First-principles data

## K8Ag2Au2BiSb3 [Cm, No. 8]
DFT-PBE results
effective mass of electrons: 0.40 mₑ

## RbKPtCl6 [F-43m, No. 216]
DFT-PBEsol results
effective mass of electrons: 0.66 mₑ

## Mg6AsP2Br3 [R32, No. 155]
DFT-PBE results
effective mass of electrons: 0.22 mₑ

## ordered Sn0.5Ge0.5Se0.5Te0.5 [R3m, No. 160]
DFT-PBE results
effective mass of electrons: 0.34 mₑ

## Sr2HfSnO6 [I4/m, No. 87]
DFT-PBEsol results
effective mass of electrons: 0.38 mₑ

## Bi2S3 [C2/m]
GLLB-SC results
effective mass of electrons: 0.30 mₑ
experimental value: Bi2S3 (Pnma): electron mass = 0.76 m_e (polycrystal, 3.4e+19 carriers per cm³, 295 K)

## SrPbF4 [R-3m, No. 166]
RPBE+D3 results
effective mass of electrons: 0.62 mₑ

## Ga4Al2As5P [P1, No. 1]
PBEsol+D3 results
effective mass of electrons: 0.16 mₑ